We ran r²SCAN on Ruddlesden-Popper Sr2TiO4 (I4/mmm) and found that its calculated energy gap is 2.41 eV. Experimentally, it has a band gap of 3.33 eV (Ruddlesden-Popper n=1 layered perovskite, tetragonal, powder, UV-Vis diffuse reflectance).
When WO3 (P21/c) is calculated with HSE, the calculated energy gap is 3.06 eV. When WO3 (phase not stated) is measured, the band gap is 2.8 eV (orthorhombic).
When beta-AgVO3 (Cm) is calculated with an optimally tuned hybrid with spin-orbit coupling, the calculated energy gap is 3.75 eV.
When Pr2O2Te (I4/mmm) is calculated with DD-r2SCANH (remark: 4f levels left out), the calculated energy gap is 2.85 eV. Experimentally, it has a band gap of 2.6 eV (powder, diffuse reflectance).
When Bi3SeBr7 (P3m1) is calculated with HSE, the calculated energy gap is 2.89 eV.
When Cu2ZnSnTe2Se2 (C2) is calculated with HSE, the calculated energy gap is 0.67 eV.
When Zn(BF4)F (C2/c) is calculated with HSE, the calculated energy gap is 7.84 eV.
We ran G0W0@HSE06 with spin-orbit coupling on LiIn3As2S2 (P-4m2) (start: HSE06) and found that its calculated energy gap is 1.43 eV.